Y3Au2Ag3 (P-62m) was studied in SevenNet-l3i5 (machine-learned potential), where its c44 equals 31.80 GPa, its VRH Poisson's ratio equals 0.346, its isotropic aggregate VP equals 3.509 km s⁻¹, its isotropic aggregate VS equals 1.700 km s⁻¹ and its Debye temperature from elastic constants equals 199.3 K.
Within PET-OMat-S (machine-learned potential), Ti3NbP2 (I4mm, no. 107) is found to have a c44 of 85.00 GPa, a VRH Poisson's ratio of 0.266, an isotropic aggregate VP of 7.128 km s⁻¹, an isotropic aggregate VS of 4.026 km s⁻¹ and a Debye temperature from elastic constants of 541.1 K.
Al2In5As3Sb4 (R3m, no. 160) was studied in PET-OMAD-S (machine-learned potential), where its c44 equals 18.79 GPa, its VRH Poisson's ratio equals 0.299, its theoretical Vickers hardness (Hv, empirical model) equals 3.317 GPa, its isotropic aggregate VP equals 3.818 km s⁻¹, its isotropic aggregate VS equals 2.043 km s⁻¹ and its Debye temperature from elastic constants equals 218.2 K.
KRbCs4P2 (P-6m2, no. 187) was studied in PET-MAD-S 1.6 (machine-learned potential), where its c44 equals 5.92 GPa, its VRH Poisson's ratio equals 0.344, its isotropic aggregate VP equals 2.304 km s⁻¹, its isotropic aggregate VS equals 1.123 km s⁻¹ and its Debye temperature from elastic constants equals 107.1 K.
Within PET-OMat-S (machine-learned potential), Sn2HgNiU2 (P-6m2, no. 187) is found to have a c44 of 56.60 GPa, a VRH Poisson's ratio of 0.333, an isotropic aggregate VP of 3.127 km s⁻¹, an isotropic aggregate VS of 1.565 km s⁻¹ and a Debye temperature from elastic constants of 187.2 K.
Within PET-MAD-S 1.6 (machine-learned potential), Ag8Cd (I4/mmm) is found to have a c44 of 41.11 GPa, a VRH Poisson's ratio of 0.345, an isotropic aggregate VP of 3.444 km s⁻¹, an isotropic aggregate VS of 1.675 km s⁻¹ and a Debye temperature from elastic constants of 214.9 K.
Li2NbVS4 (P-6m2) (on the lattice of Li2NbVSe4) was studied in PET-OMat-S (machine-learned potential), where its c44 equals 17.37 GPa, its VRH Poisson's ratio equals 0.036, its isotropic aggregate VP equals 4.209 km s⁻¹, its isotropic aggregate VS equals 2.920 km s⁻¹ and its Debye temperature from elastic constants equals 362.1 K.
Within EAM (force field), PdCo4Fe (P3m1, no. 156) is found to have a c44 of 49.28 GPa, a VRH Poisson's ratio of 0.356, an isotropic aggregate VP of 5.054 km s⁻¹, an isotropic aggregate VS of 2.390 km s⁻¹ and a Debye temperature from elastic constants of 350.5 K.
Ti3TaO8 (R-3, no. 148) was studied in MACE-MPA-0 (machine-learned potential), where its c44 equals 121.8 GPa, its VRH Poisson's ratio equals 0.320, its isotropic aggregate VP equals 7.620 km s⁻¹, its isotropic aggregate VS equals 3.921 km s⁻¹ and its Debye temperature from elastic constants equals 605.5 K.
Within PET-OMat-S (machine-learned potential), Sr2Zn2GeSn (P-6m2, no. 187) is found to have a c44 of 28.09 GPa, a VRH Poisson's ratio of 0.206, an isotropic aggregate VP of 3.865 km s⁻¹, an isotropic aggregate VS of 2.353 km s⁻¹ and a Debye temperature from elastic constants of 258.0 K.
CuPd2Zr (I4/mmm, no. 139) was studied in SevenNet-l3i5 (machine-learned potential), where its c44 equals 55.57 GPa, its VRH Poisson's ratio equals 0.371, its isotropic aggregate VP equals 4.711 km s⁻¹, its isotropic aggregate VS equals 2.131 km s⁻¹ and its Debye temperature from elastic constants equals 284.0 K.
InCuTe2 (I-42d, no. 122) was studied in PET-OMAD-S+D3(BJ) (machine-learned potential), where its c44 equals 25.82 GPa, its VRH Poisson's ratio equals 0.353, its isotropic aggregate VP equals 3.530 km s⁻¹, its isotropic aggregate VS equals 1.681 km s⁻¹ and its Debye temperature from elastic constants equals 184.0 K. Experimentally, it has a Poisson's ratio of 0.313, a longitudinal speed of sound of 3.52 km/s (at room temperature, by ultrasonic pulse-echo, on a polycrystal), a transverse speed of sound of 1.85 km/s (at room temperature, by ultrasonic pulse-echo, on a polycrystal) and a Debye temperature of 195 K (chalcopyrite).